DFT results

[HISS+SOC] tungsten arsenide (WAs) in I41md, on the lattice of WP: average DOS within approximately ±0.2 eV of the Fermi level = 0.388 states/eV per atom, Fermi velocity averaged over the Fermi surface = 5.868 10⁵ m/s
[r2SCAN] intermetallic PtCu in Cmmm: volume = 13.5 Å³ per atom
[BEEF-vdW] intermetallic FeCo2Pb in Fm-3m: lowest zone-centre optic mode frequency (negative when imaginary) = 143.0 cm⁻¹
[optB86b-vdW] intermetallic TiFeNi2 in I4/mmm: E_form = -0.33 eV per atom
[r²SCAN+rVV10] Hf4ZrSe8Te2 in P3m1, at 6 GPa: average DOS within approximately ±0.4 eV of the Fermi level = 0.169 states/eV per atom
[r2SCAN] Sn5STe4 in R-3m, at 8 GPa: relative volume variation = -12.26 %
[HSE06+BSE] BNH5Br in Cmc21: electron–hole binding energy of the lowest direct excitonic state = 1.616 eV, spectral position of the lowest-energy bright exciton = 5.009 eV, strong-absorption edge at α = 10 × 10⁴ cm⁻¹ = 5.378 eV, reflectance at 589 nm = 8.382 %, refractive index at a wavelength of 589 nm = 1.815
[MACE-MPA-0+D3(BJ) (machine-learned potential)] CuH4WNTe4 in I-4: bulk modulus B = 30 GPa
[PBEsol] technetium palladium oxide (TcPdO4) in P21/c, +3% biaxial strain in the (001) plane, other dimensions held: average DOS within approximately ±0.4 eV of the Fermi level = 0.596 states/eV per atom, mean biaxial stress (tension positive) = 9.443 GPa
[SG4] litharge (PbO): orientationally averaged effective hole mass (harmonic average) = 2.583 m_0
[r²SCAN+rVV10] Nb2Sn3S2Se8 in P3m1: a-axis lattice constant = 3.677 Å, length of lattice vector c = 30.88 Å, ρ = 5.685 g/cm³, average distance from each atom to its closest neighbor = 2.633 Å
[HSE06+D3] α-CF4, at 8 GPa: volume = 9.5 Å³ per atom; vs experimental value: CF4 (C2/c) at ambient pressure: volume 13.32 Å³/atom (diffraction)
[optB86b-vdW] chi-WCo3, +2.4% biaxial strain in the (0001) plane: net magnetization = 0.18 Bohr magnetons per atom
[SevenNet-l3i5 (machine-learned potential)] Ga3Al2N3As2 in Cm: lowest zone-centre optic mode frequency (negative when imaginary) = 62.37 cm⁻¹
[HSE12s+SOC] intermetallic GaCdBi2 in Fm-3m: volume = 27.2 Å³ per atom
[mTASK] GaBr2 in Cm, on the lattice of GaI2: orientationally averaged effective hole mass (harmonic average) = 2.328 m_0
[N12] intermetallic Ti2Sn in P63/mmc, +1.2% biaxial strain in the (10-10) plane: theoretical band gap = 0.00 eV
[PET-OMat-S (machine-learned potential)] inverse Heusler Ti2FeGa in F-43m, +1.2% uniaxial strain along [111]: volume = 14.3 Å³ per atom
[AM05] intermetallic NiSn8 in P-62m: volume = 24.6 Å³ per atom
[r²SCAN+rVV10] intermetallic Nb3Pt5 in P4/mmm: E_form = -0.66 eV per atom
[v2-sregTM] Ag2Pd2SbAs in P4mm: average DOS within approximately ±0.2 eV of the Fermi level = 0.391 states/eV per atom
[r²SCAN+D3(BJ)] C5H10N2Te2 in C2/c: volume = 10.7 Å³ per atom
[HSE06] Mn3Fe9NiPd2 in Cm, on the lattice of Mn3Fe9Co2Ni: net magnetization = 2.48 Bohr magnetons per atom
[AM05] calcium hydride (CaH2) in Fm-3m, started as Pbcn (remark: doubtful: it includes the strain energy of another functional's geometry): energy difference ΔE vs. the rutile-type polymorph = -100.7 meV/atom
[HSE06] intermetallic La3RuSn in Pm-3m, at 1 GPa: average DOS within approximately ±0.2 eV of the Fermi level = 0.377 states/eV per atom
[EAM (force field)] Au4Ni in I4/mmm (remark: without LO-TO splitting): top zone-centre optical mode = 193 cm⁻¹
[PBEsol] Rb5CuO2Te in P4/mmm, on the lattice of Cs5CuO2Te: C33 = 24.22 GPa, C44 = 5.76 GPa, ν_H = 0.239, longitudinal sound velocity v_l (polycrystalline) = 2.496 km/s, transverse sound velocity v_t of the polycrystalline aggregate = 1.461 km/s, Debye temperature from elastic constants = 145.5 K
[PBEsol] InGa3P2Sb2 in Cmm2: E_form = -0.15 eV per atom
[PBEsol] intermetallic TiCr5In2 in P-4m2: volume = 13.9 Å³ per atom
[HSE06] hafnium titanium nitride (Hf3TiN2) in Amm2, +1% biaxial strain in the (001) plane, other dimensions held: average DOS within approximately ±0.2 eV of the Fermi level = 0.316 states/eV per atom
[PBEsol+DMFT] intermetallic Ta5Cr2 in R-3m: theoretical band gap = 0.00 eV
[LDA] GeSe2 in I-42d, at 4 GPa: orientationally averaged effective hole mass (harmonic average) = 0.253 m_0